Ru16N (P-3m1), no spin by r2SCAN meta-GGA => volume 13.2 Å3/atom
trigonal MgPd$_{3}$Ga$_{2}$ (P$\bar{3}$m1) by r2SCAN meta-GGA => volume 14.8 Å3/atom
tetragonal Nb$_{2}$Se (P4/nmm) by r²SCAN+rVV10 => volume 19.0 Å3/atom; vs observed: Nb2Se (C2/m): volume = 18.51 Å³/atom (diffraction)
orthorhombic NbRuB (Cmcm) by r2SCAN meta-GGA => volume 12.3 Å3/atom
BaPr2CuO5 (P4/mbm) by r²SCAN+rVV10 => volume 14.8 Å3/atom
orthorhombic RbCuSe$_{4}$ (P2$_{1}$2$_{1}$2$_{1}$) by r2SCAN meta-GGA => volume 27.9 Å3/atom
LiAuI4 (P21/c) by r²SCAN+rVV10 => volume 33.2 Å3/atom; vs observed: volume = 33.09 Å³/atom (diffraction)
trigonal Ti$_{2}$Ta$_{3}$Mo$_{4}$ (P$\bar{3}$m1) by r2SCAN meta-GGA => volume 16.5 Å3/atom
cubic Pr$_{3}$HoO$_{6}$ (Ia$\bar{3}$) by r2SCAN meta-GGA => volume 17.0 Å3/atom
tetragonal ZnSnSb$_{2}$ (I$\bar{4}$2d), ISPIN = 1 by r²SCAN+rVV10 => volume 31.1 Å3/atom
anatase TiO$_{2}$ (I4$_{1}$/amd) by HSE06 hybrid DFT => volume 11.3 Å3/atom; vs observed: volume = 11.35 Å³/atom (298 K, diffraction)
monoclinic Ca$_{2}$GaSbO$_{6}$ (P2$_{1}$/c) by r2SCAN meta-GGA => volume 11.4 Å3/atom
rhombohedral Ra$_{3}$Sb$_{2}$O$_{8}$ (R$\bar{3}$m) by r2SCAN meta-GGA => volume 18.6 Å3/atom
cubic Sr$_{2}$HoSbO$_{6}$ (Fm$\bar{3}$m) by r2SCAN meta-GGA => volume 14.2 Å3/atom
tetragonal TiTe$_{4}$ (P4/mcc) by r²SCAN+rVV10 => volume 29.3 Å3/atom
rhombohedral BaCu$_{2}$Ga (R$\bar{3}$m) by r2SCAN meta-GGA => volume 22.5 Å3/atom